DFT (PBE) gives the (101) surface of L10 PdPt (space group P4/mmm) (11.4 Å film) a density of states within about 0.2 eV of the Fermi level of 2.036 states/eV per atom.
MACE-MPA-0 (machine-learned potential) predicts that HfMoN2 (space group No. 187) has a volume of 12.4 Å³ per atom.
r2SCAN meta-GGA gives a Ba-for-La substitution (Ba_La) in LaPt5 (space group No. 191) (16.7% Ba-doped) a lattice constant a of 5.445 Å, a lattice constant c of 4.393 Å, a mean distance from the doped site to its 18 nearest neighbours of 3.409 Å and a change in volume per atom of 0.569 %.
DFT (PBEsol) predicts that a (010)-oriented surface of AlGaInP3 (space group No. 44) (9.9 Å thick film) has a calculated band gap of 0.85 eV.
r2SCAN meta-GGA gives the (10-11) surface of KSbO3 (space group R-3) (9.1 Å film) a calculated band gap of 3.18 eV.
DFT-LDA predicts that bcc iron has a lattice constant a of 2.755 Å. When Fe (Im-3m) is measured, a = 2.866 Å (bcc, polycrystal, 298 K, high-purity vacuum-melted iron).
DFT (PBEsol) predicts that MgO4Zn3 (space group No. 121) has a lattice constant a of 4.553 Å and a lattice constant c of 9.099 Å.
PBE+D4 predicts that a (100)-oriented surface of As2GaIn2N (space group No. 44) (5.8 Å thick film) has a calculated smallest direct gap of 0.859 eV.
DFT (PBEsol) predicts that the (110) surface of TiS2 (space group I-42d) (7.6 Å film) (remark: doubtful: the cells may differ in a second way, such as a distortion that only some of them made, so their differences needn't come from the stated change) has an ionization energy of 6.55 eV.
DFT (PBEsol) predicts that a (11-20)-oriented surface of AlCu (space group No. 187) (8.4 Å thick film) has a density of states within about 0.2 eV of the Fermi level of 0.386 states/eV per atom.
DFT-LDA predicts that disilicon dinitride oxide (space group No. 36) has a volume of 11.8 Å³ per atom. When it is measured, the volume is 11.82 Å³/atom (diffraction).
DFT-LDA predicts that a two-dimensional crystal of MnP2S6Sn (remark: doubtful) has an electron effective mass of 3.89 electron masses.
DFT (PBEsol) predicts that Cd6SSe2Te3 (space group No. 157) has a formation energy of -0.46 eV per atom.
DFT-LDA predicts that a (110)-oriented surface of α-molybdenum disilicide (13.5 Å thick film) has a calculated band gap of 0.00 eV.
vdW-DF-C09 gives a Nb-for-W substitution (Nb_W) in MoS2Se2W (space group No. 164) (1/6 substitution) a calculated gap between filled and empty levels of 0.000 eV.
DFT (PBEsol) gives a (11-20)-oriented surface of La2SSe2 (space group No. 187) (4.6 Å thick film) an electron affinity of 3.66 eV.